spinel cobalt ferrite | hybrid DFT (HSE06) | computed least direct gap 2.25 eV
Ni7Zn6Ge2(311) surface in Fd-3m, no spin | DFT (r2SCAN) | surface energy 1.7 J/m2
HfSnO4 in P2/c, temperature: 300 | DFT (r2SCAN) | lattice thermal conductivity along c at 300 K by the Boltzmann equation in r2SCAN 18.41 W/(m K)
hexagonal cadmium monosulfide, temperature: 300 | derived from AMSET without the carriers' screening of phonons (r2SCAN's bands fitted to HSE06's, with spin-orbit coupling), and from the phonons' Boltzmann equation (r2SCAN+rVV10) | peak figure of merit with holes at 900 K for the lattice scaled from 300 K 0.458
TlHoTe4 in P4/nbm | DFT (r2SCAN) | volume 34 Å³/atom
BaRh2Si2 in P21/c | DFT (r2SCAN) | density 6.49 g/cm³ | energy above competing phases -111 meV/atom | cohesive energy 5.41 eV/atom | states at Fermi level 0.32 per eV per atom
Mg5CuAu6 in Immm | DFT (r2SCAN) | density 11.18 g/cm³ | energy above competing phases 12 meV/atom | cohesive energy 3.26 eV/atom | states at Fermi level 0.27 per eV per atom
ScRuSi in P-62m | DFT (r2SCAN) | product of λ and the phonons' mean square energy in r2SCAN, with any correction for spin-orbit coupling 295 meV² | logarithmic mean energy of the phonons that couple in r2SCAN, with any correction for spin-orbit coupling 26.1 meV
Rb2Sb4O11 in C2/m | DFT (r2SCAN) | lattice thermal conductivity along a at 300 K by the Boltzmann equation in r2SCAN 1.73 W/(m K) | lattice thermal conductivity along b at 300 K by the Boltzmann equation in r2SCAN 2.05 W/(m K) | lattice thermal conductivity along c at 300 K by the Boltzmann equation in r2SCAN 2.23 W/(m K) | free path beyond which half of the heat is carried at 300 K by the Boltzmann equation in r2SCAN 7.3 nm | mean lattice thermal conductivity with one isotope of each element at 300 K by the Boltzmann equation in r2SCAN 2.03 W/(m K) | share of the heat-carrying phonons' scattering that is by four-phonon collisions at 300 K by the Boltzmann equation in r2SCAN 13.0 %
zinc-blende magnesium selenide | Boltzmann equation in r2SCAN | share of the lattice thermal conductivity that is tunnelling between modes at 300 K by the Boltzmann equation in r2SCAN 1.00 % | ratio of the best direction's lattice thermal conductivity to the worst's at 300 K by the Boltzmann equation in r2SCAN 1.00 | lattice thermal conductivity in its worst direction at 300 K by the Boltzmann equation in r2SCAN 26.86 W/(m K) | mean width of the phonons, as a share of their frequency, at 300 K by the Boltzmann equation in r2SCAN 0.70 % | mean lattice thermal conductivity in r2SCAN at 300 K 27.0 W/(m K)
Rb3Ag2F6 in I4/mmm | r2SCAN, with independent particles | film's extinction coefficient k at 365 nm 0.02 | film's refractive index n at 365 nm 1.47
silicon diphosphate in P63/m | r2SCAN+rVV10 | net moment 0.0 μB/atom
pyrochlore Lu2Ge2O7 in Fd-3m | DFT (r2SCAN) | lattice thermal conductivity in its best direction at 300 K by the Boltzmann equation in r2SCAN 4.69 W/(m K)
Zr2As3Se(001) surface in P4mm | DFT (r2SCAN) | surface energy 0.6 J/m2
ilmenite NaBiO3 in R-3 | perturbation theory (r2SCAN) | electronic permittivity, as AMSET was given it 4.0
Hf6NiSb2 in P-62m | the bands' velocities (r2SCAN, with PBEsol's spin-orbit correction) | plasma energy in r2SCAN, with any correction for spin-orbit coupling 3.27 eV
nickelous sulfate in Pnma | r2SCAN+U | volume 11 Å³/atom; vs experiment: NiSO4 (Cmcm): volume 10.68 Å³/atom (diffraction)
wurtzite-derived Zn2PN3 | BSE on r2SCAN | linear dichroism of the P K edge 0.69 Mb | depth of the P K edge's first peak under the conduction band by the Bethe-Salpeter equation -0.1 eV
Y5Pt2O12 in C2/m | DFT (r2SCAN) (remark: the magnetic order is undecided) | net moment 0.1 μB/atom
burnt lime | r2SCAN+rVV10 | computed band gap 4.2 eV; vs experiment: band gap 6.9 eV (rocksalt)
Ga3SiCN3(10-10) surface in P3m1 | DFT (r2SCAN) (remark: may be polar) | surface energy 2.1 J/m2
ZnBe2Te3 in Imm2 | DD-RSH-CAM with spin-orbit coupling | computed excess of the least direct gap over the band gap by DD-RSH-CAM 0.52 eV
Ag2CdSiTeSe3 in Cm | hybrid DFT (HSE06) | computed least direct gap 1.24 eV
Rb2Ba(CO3)2 in R-3m | the Bethe-Salpeter equation for an X-ray absorption spectrum (on r2SCAN's bands) | cross-section at the first peak of the O K edge by the Bethe-Salpeter equation 1.97 Mb